AgBiOSe (P4/nmm, no. 129)
functional: HSE06 hybrid DFT
unit-cell parameter a: 3.994 angstrom
unit-cell parameter c: 9.512 angstrom
mass per unit volume: 9.014 g/cm^3
mean distance to the closest neighbouring atom: 2.555 angstrom
min. Bi–1NN distance: 2.338 angstrom
d_max from Bi to its first coordination shell: 2.338 angstrom

chalcopyrite CuGaSe2 (I-42d), -0.8% uniaxial strain along [100]
functional: HSE06 hybrid DFT
remark: without LO-TO splitting
highest-frequency Γ mode without LO–TO splitting: 249 1/cm
experiment: unstrained CuGaSe2 (I-42d): highest zone-centre phonon 257 cm⁻¹ (polarised infrared reflectivity)

ordered Si₀.₅Ge₀.₂₅Sn₀.₂₅ (P3m1, no. 156)
functional: AM05
theoretical band-gap energy: 0.00 eV

Y₄CSeS₂ (P2/m, no. 10)
functional: r2SCAN meta-GGA
unit-cell parameter a: 6.709 angstrom
unit cell dimension b: 3.841 angstrom
unit-cell parameter c: 6.850 angstrom
mass per unit volume: 5.080 g/cm^3
mean distance to the closest neighbouring atom: 2.648 angstrom
lattice angle β of the conventional cell: 109.0 degrees

ordered Rb₂Se₀.₅Te₀.₅ (R-3m, no. 166), -3.6% biaxial strain in the (11-20) plane
functional: DD-RSH-CAM
theoretical minimum vertical band gap: 3.892 eV

Ru₂Ga₃ (I4/mmm, no. 139), +1.5% uniaxial strain along [100], other dimensions held
functional: MACE-MPA-0 (machine-learned potential)
remark: without LO-TO splitting
highest-frequency Γ mode without LO–TO splitting: 207 1/cm

InAsS (P2₁/m, no. 11)
functional: DFT-LDA
cell volume per atom: 20.7 Å^3/atom

Rb₂KTlI₄ (P2/m, no. 10)
functional: N12
frequency of the lowest Γ-point optical mode (negative values denote imaginary frequencies): 20.23 1/cm